DFT results

trigonal U2AsN2 in P-3m1; AM05; DOS within ~0.4 eV of EF: 1.722 states/eV per atom; spin polarization near the Fermi level: 53.17 %; largest atomic spin magnetic moment: 1.262 μ_B [observed: ordered moment 1.6 μB (for U, 4 K, neutron diffraction)]
Fe3Ge in Pm-3m, Ni substituting for Fe, 1 in 24; r2SCAN meta-GGA; DOS within ~0.4 eV of EF: 0.484 states/eV per atom; spin polarization near the Fermi level: -10.63 %; M_tot per cell: 60.5 μ_B; largest atomic spin magnetic moment: 2.767 μ_B
rhombohedral MnZnTi2O6 in R3, neutral vacant zinc site (Va(Zn)), 40 atoms/cell; N12 (remark: doubtful); computed width of the largest electronic gap close to EF: 0.633 eV
orthorhombic Sr2NiSi3 in Pmm2; DFT (PBEsol); DOS within ~0.4 eV of EF: 0.429 states/eV per atom
cubic Ti6Ir7Al16 in Fm-3m, neutral vacant iridium site (Va(Ir)) (site 2 of 2), 29-atom cell, chemical potentials of the pure elements; r2SCAN meta-GGA; ΔEf: 3.7 eV
monoclinic Nb5Al in C2/m, tin-on-aluminum substitution (Sn(Al)), sublattice concentration 1/4; mBEEF (remark: doubtful: it includes the strain energy of another functional's geometry); ΔE_sub: -0.1 eV
tetragonal ZrPt5Zn4 in P4/mmm, (110)-oriented surface, 8.2 Å thick layer; vdW-DF3-opt2 (remark: doubtful: it includes the strain energy of another functional's geometry); γ_surf: 1.8 J m-2
monoclinic ordered NbWS2.5Te1.5 in Pm; r2SCAN+D3(BJ); DOS within ~0.4 eV of EF: 0.394 states/eV per atom
cubic K2NaIrH6 in Fm-3m, platinum-on-iridium substitution (Pt(Ir)), sublattice concentration 1/4; BLYP (remark: doubtful: it includes the strain energy of another functional's geometry); ΔE_sub: 1.2 eV
rhombohedral Ca4IrO6 in R-3c, germanium-on-oxygen substitution (Ge(O)), sublattice concentration 1/24; r2SCAN+rVV10; computed width of the largest electronic gap close to EF: 1.445 eV; computed E_LUMO − E_HOMO: 0.083 eV
cubic UO2 (urania) in Fm-3m; r2SCAN meta-GGA (remark: doubtful); DOS within ~0.4 eV of EF: 1.366 states/eV per atom; spin polarization near the Fermi level: 99.48 %
monoclinic Zn2CdIn3P3Se3 in Cm; PET-MAD-S 1.6 (machine-learned potential); transverse elastic wave velocity in the polycrystal: 2.293 km/s; Debye temperature from elastic constants: 260.1 K
tetragonal Ir2CoPt in P4mm; DFT (PBEsol) (remark: doubtful); net magnetization: 0.3 μB/atom
tetragonal Ta2MoZn in P4/mmm, neutral vacant zinc site (Va(Zn)), 32-atom cell, chemical potentials of the pure elements; vdW-DF2 (remark: doubtful: it includes the strain energy of another functional's geometry); ΔEf: 1.1 eV
corundum-type titanium sesquioxide, (11-20)-oriented surface, 10.1 Å thick layer; MVS; E_vac − E_CBM: 3.7 eV
tetragonal ordered CaRh2In0.5Ga1.5 in P-4m2, neutral indium on the rhodium site (In(Rh)) (site 1 of 3), 30 atoms/cell; r2SCAN meta-GGA; DOS within ~0.4 eV of EF: 0.427 states/eV per atom